First-principles data

Calculations on SrMgO2 in P4/mmm with PET-OMAD-S+D3(BJ) (machine-learned potential) yield a volume of 13.4 Å³ per atom.
With PET-OMAD-S (machine-learned potential), we obtain for Ti2Fe in I4/mcm a volume of 14.4 Å³ per atom.
Calculations on TaVN2 in P-6m2 with r²SCAN yield a volume of 9.6 Å³ per atom.
Calculations on WMoC in I-4m2 with GGA-PBEsol yield a volume of 12.1 Å³ per atom.
With PBE+D3, we obtain for AlBP2 in P-4m2 a volume of 15.8 Å³ per atom.
Calculations on CdIn2 in Fm-3m with PBE+SOC yield a volume of 28.6 Å³ per atom.
With RPBE, we obtain for IrPtAg2 in P4/mmm a volume of 16.8 Å³ per atom.
Calculations on TaMoN in P3m1 with PET-OMat-S (machine-learned potential) yield a volume of 13.0 Å³ per atom. Experiment gives TaMoN (P4/nmm) a volume of 12.34 Å³/atom (diffraction).
With GGA-PBEsol, we obtain for CsCl-type MgLa (-1% axial strain in the [001] direction) a volume of 29.8 Å³ per atom. When unstrained MgLa (Pm-3m) is measured, the volume is 31.29 Å³/atom (diffraction).
Calculations on IrCuGa2 in P4/mmm with GGA-PBEsol yield a volume of 13.4 Å³ per atom.
With r²SCAN, we obtain for AuIn2 in Fm-3m a volume of 23.6 Å³ per atom. When it is measured, the volume is 22.91 Å³/atom (diffraction).
Calculations on fluorite titania in Fm-3m with r²SCAN yield a volume of 9.2 Å³ per atom. Measurements on TiO2 (P42/mnm) find a volume of 10.40 Å³/atom (diffraction).